Task: estimate the HSE result for Ba2CoAgN in #123.
Answer: D(E) averaged from about 0.2 eV below to about 0.2 eV above EF 0.326 states/eV per atom

Q: What does r2SCAN+rVV10 give for copper niobate in #136?
A: The cell volume per atom is 11.3 Å³/atom.
In the lab, CuNb2O6 (Pbcn) shows a volume of 11.26 Å³/atom (diffraction).